Simulation summary

K2Pd3S4 [#69] / HSE06 / computed least direct gap: 2.26 eV / density: 4.03 g/cm³
TlInS2 [P3121] / r2SCANh / computed least direct gap: 2.60 eV / density: 5.33 g/cm³ / energy above competing phases: 108 meV/atom [experimental value: TlInS2 (layered, C2/c): smallest direct gap 2.58 eV (10 K, absorption and reflection spectroscopy)]
cubic YbF2 / PBE / density: 7.79 g/cm³ / energy above competing phases: -462 meV/atom / cohesive energy: 5.00 eV/atom / states at Fermi level: 0.65 per eV per atom [experimental value: density 7.985 g/cm³ (cubic)]
Mg3SbAs [P63mc] / r2SCAN+rVV10 / net magnetic moment: 0.00 μB per atom
Ba4Co6O13 [I-43m] / r2SCAN+U / volume: 18.2 Å³ per atom
Cs3CdH5 [I4/mcm] / r²SCAN / density: 3.85 g/cm³ / energy above competing phases: -6 meV/atom / cohesive energy: 1.91 eV/atom
Zr5Ta3N4 [#99] / r²SCAN / formation energy: -1.30 eV per atom
L1₂-ordered Pt3Ag / r²SCAN / net magnetic moment: 0.00 μB per atom
PaSbAs [P4/nmm] / r²SCAN / volume: 24.9 Å³ per atom
Sr3(CN2)2Te [P-3m1] / HSE06 under pressure (with r2SCAN's cells and pressures) / HSE06 gap's slope with the logarithm of the volume: 2.45 eV / least direct HSE06 gap's slope with the logarithm of the volume: 2.45 eV
K3W2Cl9 [#160] / r²SCAN / density: 3.65 g/cm³ / energy above competing phases: 20 meV/atom / cohesive energy: 3.71 eV/atom
CaCu3S4 [#164] / r²SCAN / net magnetic moment: 0.01 μB per atom